Calculated properties

compound; space group; method; remark; E_f [eV/atom]; experiment
Sn2GeSe6; C2/m; r²SCAN+D3(BJ); -; -0.34; -
Nb2Mo; I4/mmm; MS-B86bl; doubtful: it includes the strain energy of another functional's geometry; -0.10; -
CaZnPH; P63mc; r²SCAN+rVV10; -; -0.84; -
Nb8SnAu3C4; Imm2; HSE; -; -0.56; -
Mg2PtPd; Cmmm; PET-OMAD-S (machine-learned potential); -; -0.76; -
zinc(II) selenide (ZnSe); P42/mnm; PET-MAD-S 1.6 (machine-learned potential); -; -0.81; ZnSe (F-43m): formation enthalpy -164 kJ/mol (experimental value from handbooks)
K2NaP; P63mc; GGA-PBEsol; -; -0.22; -
Ta2Ni5; Ibam; HSE; doubtful: it includes the strain energy of another functional's geometry; -0.18; -
RuCo3Ni2Cu2; P-1; SevenNet-l3i5 (machine-learned potential); -; 0.13; -
Zr4TiO5; C2/m; GGA-PBEsol; -; -2.62; -
AuAsS; Pca21; r²SCAN+D3(BJ); -; -0.14; -
CdBiO3; R3; SevenNet-l3i5 (machine-learned potential); -; -1.02; -
sodium thioarsenate (Na3AsS4); Pmn21; N12; -; -0.67; -
Ca3Mg6SbP2As3; P31m; GGA-PBEsol; -; -0.91; -
InGaAlAs3; P3m1; HSE; -; -0.47; -
SrAl2; P6/mmm; PET-OMat-S (machine-learned potential); -; -0.22; -
AgZnCdAlS4; I-4; r²SCAN; -; -0.92; -
Ta4Nb2VC7; R3m; r²SCAN+SOC; doubtful: it includes the strain energy of another functional's geometry; -0.68; -
YScCu2O4; P-3m1; LDA; doubtful: it includes the strain energy of another functional's geometry; -2.57; -
Ba2TaN3; C2/c; GGA-PBEsol; -; -1.18; -
La3Rh2In2Ga; Amm2; vdW-DF3-opt1; -; -0.66; -
Zr4SiC2; Cmcm; HSE; -; -0.93; -
KCdFBrCl; Pm; r²SCAN; -; -1.98; -
RuSbAs; P21/c; r²SCAN; -; -0.35; -